Crystal; Symmetry; System; Functional; Result; measured
zinc-blende AlP; F-43m; -1.5% biaxial strain in the (111) plane; DFT-r2SCAN; "lattice constant a 5.439 Å; density 2.394 g/cm³; mean distance to the nearest neighbour 2.350 Å; shortest distance from Al to its first shell of neighbours 2.350 Å; longest distance from Al to its first shell of neighbours 2.369 Å; strain normal to the (111) plane 0.788 %"; unstrained AlP (F-43m): a = 5.467 Å (300 K), density 2.42 g/cm³
rhombohedral ZrSe2 (zirconium selenide); R-3m, no. 166; (0001)-plane biaxial strain: +0.75%; HSE06+D3; "lattice constant a 3.805 Å; lattice constant c 19.39 Å; density 5.106 g/cm³; mean distance to the nearest neighbour 2.689 Å; shortest distance from Zr to its first shell of neighbours 2.689 Å; longest distance from Zr to its first shell of neighbours 2.689 Å"; unstrained ZrSe2 (P-3m1): density 5.47 g/cm³
K2SnHfSe4; P2/m; -; DFT-r2SCAN; "lattice constant a 7.378 Å; lattice constant b 4.082 Å; lattice constant c 7.821 Å; density 5.086 g/cm³; mean distance to the nearest neighbour 2.879 Å; β of the conventional cell 106.6 °"; -
Cs3CuF6; P-1; at 2 GPa; DFT-HSE06; "lattice constant a 6.434 Å; lattice constant b 6.452 Å; lattice constant c 6.569 Å; density 4.839 g/cm³; mean distance to the nearest neighbour 2.204 Å; shortest distance from Cs to its first shell of neighbours 2.784 Å"; -
Mg3Ga2O6; R3m; -2.4% biaxial strain in the (0001) plane; DFT-r2SCAN; "lattice constant a 3.138 Å; lattice constant c 41.40 Å; density 4.349 g/cm³; mean distance to the nearest neighbour 1.925 Å; shortest distance from Mg to its first shell of neighbours 1.921 Å; longest distance from Mg to its first shell of neighbours 1.971 Å"; -
Mg3V2O8; R-3m; -; DFT-r2SCAN; "lattice constant a 5.992 Å; lattice constant c 13.73 Å; density 3.534 g/cm³; mean distance to the nearest neighbour 1.791 Å"; Mg3V2O8 (orthorhombic, Cmce): density 3.473 g/cm³ (calculated from unit cell, X-ray)
defect chalcopyrite Ga2MnS4; -; -; DFT-HSE06; "lattice constant a 5.511 Å; lattice constant c 10.28 Å; density 3.432 g/cm³; mean distance to the nearest neighbour 2.309 Å; mean distance from S to its 3 nearest neighbours 2.340 Å"; "a = 5.46 Å (single crystal, X-ray diffraction); Ga2MnS4 (α, C2/c): density 3.6 g/cm³ (X-ray density)"
SrCaAsCl; R3m; -; DFT-r2SCAN; "lattice constant a 4.399 Å; lattice constant c 20.82 Å; density 3.400 g/cm³; mean distance to the nearest neighbour 3.006 Å"; -
monoclinic LaAuS2 (lanthanum gold sulfide); C2/m, no. 12; -; DFT-r2SCAN; "lattice constant a 7.546 Å; lattice constant b 4.602 Å; lattice constant c 7.145 Å; density 5.821 g/cm³; mean distance to the nearest neighbour 2.444 Å; β of the conventional cell 113.1 °"; -
trigonal Al4N3P; P3m1, no. 156; 12 GPa; DFT-r2SCAN; "lattice constant a 3.198 Å; lattice constant c 10.54 Å; density 3.218 g/cm³; mean distance to the nearest neighbour 1.908 Å; shortest distance from Al to its first shell of neighbours 1.863 Å; longest distance from Al to its first shell of neighbours 1.915 Å"; -
tetragonal ordered In0.4Al0.6As; I-4m2, no. 119; 3 GPa; DFT-HSE06; "lattice constant a 4.078 Å; lattice constant c 28.87 Å; density 4.740 g/cm³; mean distance to the nearest neighbour 2.470 Å; shortest distance from As to its first shell of neighbours 2.440 Å; longest distance from As to its first shell of neighbours 2.584 Å"; -
monoclinic Cd4PbTe2Se3; Cm, no. 8; -; DFT-PBEsol; "lattice constant a 22.19 Å; lattice constant b 4.491 Å; lattice constant c 6.472 Å; density 6.033 g/cm³; mean distance to the nearest neighbour 2.693 Å; β of the conventional cell 101.3 °"; -
rhombohedral LaCaAsS; R3m, no. 160; -; DFT-HSE06; "lattice constant a 4.262 Å; lattice constant c 20.47 Å; density 4.424 g/cm³; mean distance to the nearest neighbour 2.982 Å; mean distance from As to its 6 nearest neighbours 2.982 Å"; -
rhombohedral Nb-W compound Nb2W5; R-3m, no. 166; (0001)-plane biaxial strain: -0.5%; DFT-r2SCAN; "lattice constant a 4.503 Å; lattice constant c 19.54 Å; density 16.05 g/cm³; mean distance to the nearest neighbour 2.739 Å; shortest distance from Nb to its first shell of neighbours 2.762 Å; longest distance from Nb to its first shell of neighbours 2.838 Å"; -
cubic Cs2TlGaCl6 (cesium thallium gallium chloride); Fm-3m, no. 225; -; DFT-r2SCAN; "lattice constant a 10.80 Å; density 3.966 g/cm³; mean distance to the nearest neighbour 2.734 Å"; -
B19 TiAu; Pmma; +0.5% biaxial strain in the (001) plane; DFT-r2SCAN; "lattice constant a 4.630 Å; lattice constant b 2.976 Å; lattice constant c 4.919 Å; density 12.00 g/cm³; mean distance to the nearest neighbour 2.841 Å; shortest distance from Au to its first shell of neighbours 2.841 Å"; TiAu (Pmma): a = 4.6, b = 2.93, c = 4.85 Å (powder, X-ray diffraction, on the paper's own axes)
LaCu4In; Cmmm; -; DFT-r2SCAN; "lattice constant a 5.189 Å; lattice constant b 9.448 Å; lattice constant c 4.258 Å; density 8.080 g/cm³; mean distance to the nearest neighbour 2.646 Å"; -
monoclinic SnFBr; P21/m, no. 11; -; rVV10; "lattice constant a 6.133 Å; lattice constant b 4.434 Å; lattice constant c 6.336 Å; density 4.620 g/cm³; mean distance to the nearest neighbour 2.469 Å; mean distance from Sn to its 3 nearest neighbours 2.364 Å"; -
AgLiHgSiSe4; I-4; -; DFT-HSE06; "lattice constant a 5.794 Å; lattice constant c 11.91 Å; density 5.478 g/cm³; mean distance to the nearest neighbour 2.413 Å"; -
tetragonal Pt5GaP (platinum gallium phosphide); P4/mmm, no. 123; -3% axial strain in the [110] direction; DFT-r2SCAN; "lattice constant a 3.867 Å; lattice constant c 6.967 Å; density 17.16 g/cm³; mean distance to the nearest neighbour 2.495 Å; shortest distance from Pt to its first shell of neighbours 2.420 Å; longest distance from Pt to its first shell of neighbours 2.802 Å"; unstrained Pt5GaP (tetragonal, P4/mmm): a = 3.897, c = 6.651 Å
La2AlGe; C2; -; DFT-r2SCAN; "lattice constant a 4.633 Å; lattice constant b 11.63 Å; lattice constant c 4.171 Å; density 5.578 g/cm³; mean distance to the nearest neighbour 2.929 Å; mean distance from Ge to its 2 nearest neighbours 2.628 Å"; -
zircon-type VScO4; -; 6 GPa; DFT-HSE06; "lattice constant a 6.690 Å; lattice constant c 6.045 Å; density 3.925 g/cm³; mean distance to the nearest neighbour 1.751 Å; shortest distance from Sc to its first shell of neighbours 2.098 Å; longest distance from Sc to its first shell of neighbours 2.337 Å"; VScO4 (I41/amd) at ambient pressure: a = 6.8, c = 6.153 Å (powder X-ray diffraction), density 3600 kg/m³
Pd; Fm-3m; -1.5% biaxial strain in the (111) plane; DFT-r2SCAN; "lattice constant a 3.891 Å; density 12.01 g/cm³; mean distance to the nearest neighbour 2.722 Å; shortest distance from Pd to its first shell of neighbours 2.722 Å; longest distance from Pd to its first shell of neighbours 2.780 Å; strain normal to the (111) plane 1.638 %"; "unstrained Pd (Fm-3m): density 12.02 g/cm³ (at STP); unstrained Pd (cubic, Fm-3m): a = 3.89 Å"
orthorhombic RbNa2F3 (rubidium sodium fluoride); Immm, no. 71; -; DFT-PBEsol; "lattice constant a 3.633 Å; lattice constant b 4.535 Å; lattice constant c 11.73 Å; density 3.239 g/cm³; mean distance to the nearest neighbour 2.342 Å"; -